Computed values

Within HSE06@PBE, O2Si (space group Pccn) (+3% equibiaxial strain in (100)) is found to have a calculated band gap of 7.30 eV. Measurements on unstrained O2Si (amorphous, fused silica) find a band gap of 9.0 eV (298 K).
Cl2CsK (space group R-3m) (2 GPa) was studied in DFT-r2SCAN, where its calculated band gap equals 5.82 eV.
w-BN (+1% uniaxial deformation along [11-20]) was studied in HSE06@PBE, where its calculated band gap equals 6.58 eV. Experimentally, unstrained BN (h-BN, P63/mmc) has a band gap of 5.97 eV (approximate).
Al8Cu4Y (space group I4/mmm) ((001) in-plane biaxial strain of +3%, no out-of-plane cell relaxation) was studied in DFT-r2SCAN, where its calculated band gap equals 0.00 eV.
Within HSE06@PBE, AlInO3 (space group R3c) (+2% equibiaxial strain in (0001)) is found to have a calculated band gap of 3.79 eV.
rhombohedral perovskite AlLaO3 (+2% equibiaxial strain in (0001)) was studied in DFT-r2SCAN, where its calculated band gap equals 4.44 eV. When unstrained AlLaO3 (R-3c) is measured, the band gap is 5.6 eV (single crystal, optical measurement).
InLiO2 (space group R-3m) (+0.75% uniaxial deformation along [0001]) was studied in PBE+D3(BJ), where its calculated band gap equals 2.20 eV. In the lab, InLiO2 (I41/amd) shows an optical gap of 4.0 eV (from a Tauc plot, at an unstated temperature, by diffuse reflectance, on a powder).
hcp Zn (8 GPa) was studied in vdW-DF-cx, where its calculated band gap equals 0.00 eV. When Zn (P63/mmc) at ambient pressure is measured, the band gap is 0 eV (a metal, no gap).
Ag3Br2I (space group P-3m1) was studied in DFT-HSE06, where its calculated band gap equals 1.38 eV.
KNa2S3 (space group Amm2) was studied in PBE+D3(BJ), where its calculated band gap equals 1.08 eV.
Within RPBE, AlInN6Sc4 (space group Pm) is found to have a calculated band gap of 0.92 eV.
Within DFT-PBE, BaHfO6SnSr (space group Pmmm) (+1.6% [010] uniaxial strain, lateral dimensions fixed) is found to have a calculated band gap of 2.98 eV.
Cl2I2Ta (space group Immm) was studied in PBE0@PBE, where its calculated band gap equals 2.62 eV.
Within r2SCANh, GeO8SiZr2 (space group Cmmm) (ordered Cmm2 structure with 80% unlike-atom pairs) is found to have a calculated band gap of 2.77 eV.
CuPt-ordered In2PAs (space group R3m) was studied in B3LYP, where its calculated band gap equals 1.05 eV.
Within DFT (LDA), Sr2GeTe3 (space group P-3m1) is found to have a calculated band gap of 0.90 eV.
Within WC, O4TaW (space group Cmmm) (-1% equibiaxial strain in (001)) is found to have a calculated band gap of 0.00 eV.
ReS2Te2Zr (space group P-6m2) (1 GPa) was studied in r2SCAN+D3(BJ), where its calculated band gap equals 0.00 eV.
Br10K3ORu2 (space group I4/mmm) was studied in DFT-PBEsol, where its calculated band gap equals 0.00 eV.
Within DFT-PBE, MoN3Ta2 (space group P-6m2) (4 GPa) is found to have a calculated band gap of 0.00 eV.
Cl3Cs2I3Pb2 (space group P-4m2) was studied in DFT-HSE06, where its calculated band gap equals 2.60 eV.
Br3Cl3Cs2Pb2 (space group P4mm) (1 GPa) was studied in HSE06@PBE, where its calculated band gap equals 2.61 eV. In experiments on CsPbBr1.5Cl1.5 (alloy, Pnma) at ambient pressure, the band gap is 2.6 eV (diffuse reflectance).
In4SSeTe2 (space group P3m1) was studied in DFT-HSE06, where its calculated band gap equals 0.90 eV.
Se4SnZr (space group Imma) was studied in DFT-PBE, where its calculated band gap equals 0.00 eV.
CaLaAuSi3 (space group Amm2) was studied in DFT (LDA), where its calculated band gap equals 0.00 eV.
GeN2Sn (space group Ima2) was studied in HSE06@PBE, where its calculated band gap equals 1.12 eV.
Within vdW-DF-cx, L12 Al3Y (space group Pm-3m) is found to have a calculated band gap of 0.00 eV.
Within DFT-PBE, NbP4Ta3 (space group Pm) (+2.4% [100] uniaxial strain, lateral dimensions fixed) is found to have a calculated band gap of 0.00 eV.
Within GLLB-SC, Mo4SSe7 (space group Cm) is found to have a calculated band gap of 1.14 eV.
Within DFT-PBEsol, Co3Rh (space group P-6m2) is found to have a calculated band gap of 0.00 eV.
Within DFT-PBEsol, AlC2Mo3 MAX phase (+1.2% equibiaxial strain in (0001)) is found to have a calculated band gap of 0.00 eV.
Within B3LYP, GaIn3Se2Te2 (space group P3m1) (remark: doubtful: the step to a band edge, which was taken from another method's bands, may not hold here) is found to have a calculated band gap of 0.88 eV.